First-principles data

| compound | space group | case | theory | computed band gap [eV] | measured |
|---|---|---|---|---|---|
| InS | P63/mmc | - | HSEsol | 1.58 | InS (orthorhombic, Pnnm): band gap 2.11 eV (single crystal, 10 K, optical absorption) |
| LiPd(11-20) | P-6m2 | 6.9-Å-thick slab | DFT (PBE) | 0.00 | - |
| InAlAsBi | R3m | - | HSEsol | 0.00 | - |
| MgCdZn2O4 | P1 | - | HSE06@PBE | 2.32 | - |